Simulation summary

Compound; Space group; System; measured; Theory; Remark; Total magnetic moment per atom [Bohr magnetons per atom]
CrPt2; No. 8; -; -; LDA; doubtful: the run may have ended in a false, metastable or unconverged electronic or spin state; 0.00
CsNiO2; No. 63; spins ferromagnetic; -; HSE06; -; 0.25
RuFeCoGa; No. 111; -; -; HSE03; -; 1.27
FeRh7; No. 139; -; -; r2SCAN; -; 0.46
Ti6Co5Ir; No. 71; +2% uniaxial strain along [010]; -; PBEsol; -; 0.38
Hf3NbFe4; No. 123; -; -; PBEsol; -; 0.13
Fe5InAl4; P4/mmm; -; -; LDA; -; 0.53
L12 Fe3Ga; No. 221; +0.75% uniaxial strain along [111]; -; HSE06; -; 1.97
Ti2Co3Cu; No. 166; -; -; LAK; -; 0.81
URh2Si2; No. 69; -; -; HSE06; -; 0.00
Pr2Hf2O5S2; No. 139; on the lattice of Pr2Ti2O5S2; -; r2SCAN; -; 0.36
Mg2MnN3; P-1; -1% uniaxial strain along [001]; -; HSE06; -; 0.00
TiMnSe4; No. 12; -; -; r2SCAN+rVV10; -; 0.51
Mn4NiC2As; No. 187; -; -; LDA; -; 0.93
CeZnPO; No. 166; -; -; BEEF-vdW; -; 0.25
Fe3InSn2; P6/mmm; -; -; AM05+SOC; not the ground state; 0.87
Mn2Pt3Ni2; R3m; -; -; PBEsol; -; 1.25
Hf5Mn4Fe; No. 123; -; -; HISS; doubtful: it relaxed to a cell whose proportions differ from the given one's by over 8%; 0.97
Rh4NiMn5; P3m1; -; -; PBEsol; -; 0.04
Fe3Co4Ni5; No. 25; -; -; PBEsol; -; 1.44
SnFe3; No. 221; -; SnFe3 (P63/mmc): net moment 1.7 μB/atom (at 2 K, by SQUID magnetometry, on a single crystal); r2SCAN; -; 1.98
Tl2FeSe2; No. 72; on the lattice of K2FeSe2; -; r2SCAN+rVV10; -; 0.80
MnFeGe; Pmmn; at 8 GPa; -; PBEsol; -; 1.53
PbCrF6; No. 166; -; -; rSCAN; -; 0.25
Fe6Ga2N; No. 123; -; -; r2SCAN; -; 1.65
Heusler MnCo2Ge; -; +3% biaxial strain in the (001) plane; unstrained MnCo2Ge (L21 Heusler, Fm-3m): saturation moment per atom 1.246 μB (5 K, SQUID magnetometry); PBEsol; -; 1.25
layered LiNiO2; No. 166; at 4 GPa; -; PBEsol; -; 0.25
Fe5Pd6Ge; Immm; on the lattice of Fe5Ni6Ge; -; PBEsol; -; 1.15
MnCoBi3; No. 65; -; -; SOGGA11; -; 0.77
Fe4PtAl2; No. 166; at 2 GPa; -; MS-B86bl; -; 1.26
CaCoNiSi2; No. 82; -; -; r2SCAN; -; 0.11
CdGd3O; No. 166; -3% uniaxial strain along [0001]; -; r2SCAN; -; 0.00